[WC] Sr₂AlTaO₆ (strontium aluminum tantalate) (P4/mmm): theoretical band gap = 0.97 eV
[SCAN] TaP (tantalum phosphide) (P-6m2): theoretical band gap = 0.00 eV; vs observed: TaP (I41md): band gap = 0 eV (metallic, no gap)
[revPBE] BaCaF4 (R-3m): theoretical band gap = 6.45 eV
[PBE+D3(BJ)] tetragonal rutile stannic oxide(100) surface, 4.8 Å thick: theoretical band gap = 1.82 eV; vs observed: bulk SnO2 (P42/mnm): band gap = 3.6 eV (300 K, optical)
[GGA-PBE] Al2InGaSe4, sheet: theoretical band gap = 2.02 eV
[HSE] ordered NaAgSb₂Se₃.₅S₀.₅ (Cm): theoretical band gap = 0.42 eV
[HSE] ZrSnN2Cl2, sheet: theoretical band gap = 2.52 eV
[DFT-LDA] 3C-silicon carbide(110) surface (F-43m), 6.2 Å layer with hydrogen surface passivation: theoretical band gap = 2.37 eV; vs observed: bulk SiC (3C, F-43m): band gap = 2.36 eV (298 K)
[rev-vdW-DF2] CdPSe₃ (R-3): theoretical band gap = 1.05 eV; vs observed: band gap = 2.28 eV (rhombohedral)
[GGA-PBE] GeNiSi (F-43m): theoretical band gap = 0.00 eV
[DFT-LDA] chalcopyrite CuAlSe2 (I-42d), (110) surface, 7.9 Å film: theoretical band gap = 1.35 eV; vs observed: bulk CuAlSe2 (I-42d): band gap = 2.67 eV (direct)
[GGA-PBE] Ga2YInAl2N6 (Cm): theoretical band gap = 1.63 eV
[GLLB-SC] zinc-blende GaSb (F-43m): theoretical band gap = 0.34 eV; vs observed: band gap = 0.72 eV (cubic, 300 K)
[WC] ordered PbSe₀.₅S₀.₅ (P4/mmm): theoretical band gap = 0.26 eV; vs observed: PbSe0.5S0.5 (alloy, Fm-3m): band gap = 0.33 eV (300 K)
[PBE+D3(BJ)] litharge (lead monoxide): theoretical band gap = 1.27 eV; vs observed: band gap = 1.9 eV (tetragonal, indirect)
[AM05] In₆P₂SbAs₃ (Pm): theoretical band gap = 0.00 eV
[PBE0+D3(BJ)] Na₂K₂H₄Se₃S (Cm): theoretical band gap = 4.24 eV
[HSE] Sn₄HfS₁₀ (C2/m): theoretical band gap = 1.57 eV
[WC] ScGa3O6 (R3): theoretical band gap = 3.32 eV
[GGA-PBEsol] Zn₂CaSb₂(11-20) surface (P-3m1), 8.8 Å thick: theoretical band gap = 0.72 eV; vs observed: bulk Zn2CaSb2 (P-3m1): band gap = 0.26 eV (polycrystal, thermal gap from the Seebeck maximum)
[r²SCAN+rVV10] ordered In₀.₅Ga₀.₅Te (P6₃mc), free-standing 2D crystal, number of layers: 2: theoretical band gap = 1.13 eV
[DFT-LDA] PdNiSi2 (P21/m), (010) surface, 6.8 Å film: theoretical band gap = 0.00 eV
[GGA-PBEsol] cubic cesium zirconium iodide(111) surface, 13.3 Å thick: theoretical band gap = 1.80 eV
[HSE06@PBE] BiSb3Se2Te4 (Cm): theoretical band gap = 0.86 eV
[HSE06@PBE] MgGeAs2 (Pna21), (010) surface, 8.4 Å film: theoretical band gap = 1.67 eV
[r²SCAN] α-cesium chloride(110) surface, 11.2 Å thick: theoretical band gap = 5.14 eV; vs observed: bulk CsCl (Pm-3m): band gap = 8.3 eV
[HSE06@PBE] GeSiN₂O (Cm): theoretical band gap = 5.15 eV
[revPBE] Mn₂LaSi₂ (I4/mmm): theoretical band gap = 0.00 eV
[HSE06@PBE] ordered Cd₀.₅Zn₀.₅Se(11-20) surface (R3m), 8.3 Å thick: theoretical band gap = 2.48 eV; vs observed: bulk Cd0.5Zn0.5Se (alloy, F-43m): band gap = 2.1 eV (experimental value quoted from Adachi's 2009 compilation)
[r²SCAN] ordered Sb₂Se₀.₅Te₂.₅(010) surface (C2/m), 8.5 Å thick: theoretical band gap = 0.76 eV
[HSE] ordered GeS₀.₅Te₀.₅(010) surface (Cm), 8.0 Å thick: theoretical band gap = 1.21 eV
[r²SCAN] Al₂CuNi (P4/mmm): theoretical band gap = 0.00 eV